Calculated properties

[r2SCAN meta-GGA] trigonal NiPd2Sn6 [P-3m1]: bulk modulus = 91 GPa
[r2SCAN meta-GGA] K2PdSnSe4 [I4/mcm]: bulk modulus = 24 GPa
[r2SCAN meta-GGA] monoclinic Li9N30Ti20 [C2]: bulk modulus = 198 GPa
[r2SCAN meta-GGA] monoclinic O17Pb12 [P2/m]: bulk modulus = 49 GPa
[r2SCAN meta-GGA] hexagonal B2Cr [P63/mmc]: bulk modulus = 287 GPa [lab value: B2Cr (P6/mmm): bulk modulus = 240.2 GPa (single crystal, 300 K, rectangular parallelepiped resonance)]
[r2SCAN meta-GGA] B3 CaTe: bulk modulus = 27 GPa [lab value: CaTe (rocksalt, Fm-3m): bulk modulus = 41.8 GPa]
[r2SCAN meta-GGA] Cu2HgSiSe3S [Cm]: bulk modulus = 69 GPa
[r2SCAN meta-GGA] orthorhombic Co2GeZr [Pnma]: bulk modulus = 149 GPa
[r2SCAN meta-GGA] tetragonal As3B4O16Sb [I-4]: bulk modulus = 53 GPa
[r²SCAN+rVV10] Si4CS6 [F-43m]: bulk modulus = 78 GPa
[r2SCAN meta-GGA] orthorhombic Ca2O4Ti [Pbam]: bulk modulus = 143 GPa
[r2SCAN meta-GGA] hexagonal As7Nb6 [P-6m2]: bulk modulus = 145 GPa
[r²SCAN+D4] orthorhombic STa9 [Amm2]: bulk modulus = 206 GPa
[r2SCAN meta-GGA] tetragonal BaCaCsH3S [P4/nmm]: bulk modulus = 26 GPa
[DFT (PBEsol)] ScRh4Si2 [P42/mnm]: bulk modulus = 213 GPa
[r2SCAN meta-GGA] tetragonal Sc2Si2W [P4/mbm]: bulk modulus = 141 GPa
[r²SCAN+U+rVV10] triclinic B3Fe9H8NO40Si12 [P1]: bulk modulus = 40 GPa
[r2SCAN meta-GGA] cubic Ni2O7Tl2 [Fd-3m]: bulk modulus = 206 GPa
[r²SCAN+rVV10] RbSrSb [P4/nmm]: bulk modulus = 17 GPa
[r²SCAN+rVV10] orthorhombic AsBiSe [Pnma]: bulk modulus = 35 GPa
[r2SCAN meta-GGA] monoclinic HfO7Sb2 [C2/c]: bulk modulus = 167 GPa
[r²SCAN+rVV10] La16CoTe15 [Im-3m]: bulk modulus = 58 GPa
[r²SCAN+U+rVV10] rhombohedral FeGaO3 [R-3]: bulk modulus = 230 GPa [lab value: FeGaO3 (R3c): bulk modulus = 223 GPa (powder, synchrotron X-ray diffraction in a diamond anvil cell)]
[r²SCAN+rVV10] tetragonal Ba2La4NaNi2Si2Zn16 [I4/mmm]: bulk modulus = 39 GPa